{"compound": "ZrNiCuAl", "space_group": "F-43m", "system": "under biaxial strain of -0.75% in the (001) plane", "method": "r2SCAN", "volume [Å³ per atom]": 14.4}
{"compound": "NaIn2SbTe2", "space_group": "I-4m2", "method": "r2SCAN", "volume [Å³ per atom]": 37.5}
{"compound": "Zr2MoPd", "space_group": "P4/mmm", "method": "WC", "calculated band gap [eV]": 0.00}
{"compound": "ScZn2Al3", "space_group": "P6/mmm", "method": "HSE03", "volume [Å³ per atom]": 17.6}
{"compound": "Ti2MoC", "space_group": "C2/m", "method": "optB88-vdW", "density of states within about 0.2 eV of the Fermi level [states/eV per atom]": 0.702, "mean Fermi velocity [10⁵ m/s]": 3.199}
{"compound": "KNa2BiBr6", "space_group": "R3", "method": "WC", "hole mass (harmonic mean over directions) [m_e]": 3.230}
{"compound": "KRbLaYTe4", "space_group": "P2/m", "method": "vdW-DF-cx", "volume [Å³ per atom]": 37.6}
{"compound": "Ba2ZrSnO6", "space_group": "Fm-3m", "method": "DD-RSH-CAM+SOC", "calculated smallest direct gap [eV]": 7.333, "experiment": "BaZr0.5Sn0.5O3 (alloy, Pm-3m): band gap 4.2 eV (UV-vis diffuse reflectance at room temperature)"}
{"compound": "Li6PO5I", "space_group": "F-43m", "method": "HSE06+BSE", "binding energy of the lowest direct exciton [eV]": 0.710, "energy of the lowest bright exciton [eV]": 6.222, "refractive index at 589 nm with excitons": 1.855}
{"compound": "Be3ZnTe4", "space_group": "P-43m", "method": "GFN1-xTB (tight binding)", "lowest optical phonon at the zone centre (negative if imaginary) [cm⁻¹]": 94.09}
{"compound": "Mo3Ru", "space_group": "Immm", "method": "optPBE-vdW", "formation energy [eV per atom]": 0.11}
{"compound": "TaSiC2", "space_group": "P63mc", "method": "PET-OMAD-S (machine-learned potential)", "remark": "without LO-TO splitting", "highest zone-center phonon frequency [cm⁻¹]": 742}
{"compound": "ordered In0.25Ga0.5Al0.25", "space_group": "P4/mmm", "method": "WC", "remark": "doubtful", "mean Fermi velocity [10⁵ m/s]": 11.35}
{"compound": "WCo2Ni", "space_group": "I4/mmm", "method": "SCAN", "remark": "doubtful: it includes the strain energy of another functional's geometry", "formation energy [eV per atom]": 0.08}
{"compound": "Ni2In-type magnesium silicide", "method": "RPA@r2SCAN", "formation energy [eV per atom]": 0.16, "experiment": "Mg2Si (cubic, Fm-3m): formation enthalpy -63.59 kJ/mol, or -0.2197 eV/atom"}
{"compound": "Pd4Se", "space_group": "P-421c", "system": "+3.6% [001] uniaxial strain", "method": "LAK", "density of states within about 0.2 eV of the Fermi level [states/eV per atom]": 0.467}
{"compound": "Hf2Ge", "space_group": "I4/mcm", "system": "+3% [100] uniaxial strain", "method": "PET-OMat-S (machine-learned potential)", "energy relative to the unstrained cell [meV/atom]": 9.991, "uniaxial stress, positive in tension [GPa]": 5.606}
{"compound": "PtCu2Al2", "space_group": "P3m1", "method": "r2SCAN", "formation energy [eV per atom]": -0.49}
{"compound": "ilmenite nickel titanate", "space_group": "R-3", "system": "+4.5% [1-100] uniaxial strain", "method": "PET-OMat-S (machine-learned potential)", "remark": "not the ground state", "energy relative to the unstrained cell [meV/atom]": 13.86, "uniaxial stress, positive in tension [GPa]": 9.563}
{"compound": "ordered Sc0.25Al0.75N", "space_group": "Amm2", "method": "M06-HF", "calculated band gap [eV]": 9.73}
{"compound": "Zr4RuCu", "space_group": "Cmmm", "system": "-1% biaxial strain in the (100) plane", "method": "HISS", "volume [Å³ per atom]": 19.0}
{"compound": "CsBaF3", "space_group": "R3c", "method": "LAK", "remark": "doubtful: it includes the strain energy of another functional's geometry", "formation energy [eV per atom]": -3.68}
{"compound": "Fr2AsCl5", "space_group": "I4mm", "system": "under biaxial strain of +1.5% in the (001) plane", "method": "PBEsol", "lowest optical phonon at the zone centre (negative if imaginary) [cm⁻¹]": 27.26, "mean electronic relative permittivity": 2.963, "long-wavelength refractive index (mean over directions)": 1.722, "birefringence (extraordinary less ordinary index)": -0.127}
{"compound": "BiSb3S2Te4", "space_group": "R3m", "method": "PET-OMat-S+D3(BJ) (machine-learned potential)", "elastic constant C44 [GPa]": 20.82, "Poisson's ratio (Hill average)": 0.286}
{"compound": "Sr5Sb2OTe", "space_group": "P4/mmm", "method": "PBEsol", "calculated smallest direct gap [eV]": 0.802}
{"compound": "In3Ga3SSe5", "space_group": "Cm", "method": "MS0", "calculated smallest direct gap [eV]": 1.115}
{"compound": "BaGaBO3F2", "space_group": "P63/m", "method": "r2SCAN", "density [g/cm³]": 5.080, "mean distance to the nearest neighbour [Å]": 1.765, "lattice constant a [Å]": 4.894, "lattice constant c [Å]": 9.576, "mean distance from the Ga site to its 5 nearest neighbours [Å]": 1.896, "experiment": "a = 4.907, c = 9.62 Å (diffraction)"}
{"compound": "In2Ga2N3As", "space_group": "Pmm2", "system": "under biaxial strain of +2.4% in the (010) plane", "method": "LDA", "density of states within about 0.2 eV of the Fermi level [states/eV per atom]": 0.131, "energy relative to the unstrained cell [meV/atom]": 12.59, "mean in-plane stress, positive in tension [GPa]": 5.104}
{"compound": "Ti2PdFeZn2In2", "space_group": "P-4m2", "method": "LDA", "calculated band gap [eV]": 0.00}
{"compound": "Li4SrAs2", "space_group": "R-3m", "method": "LDA", "formation energy [eV per atom]": -0.95}
{"compound": "MgSc2Hf", "space_group": "Cmmm", "method": "PBEsol", "remark": "doubtful: it relaxed to a cell whose proportions differ from the given one's by over 8%", "volume [Å³ per atom]": 22.6}
{"compound": "SrPdF6", "space_group": "Fm-3m", "method": "r2SCAN", "volume [Å³ per atom]": 19.9}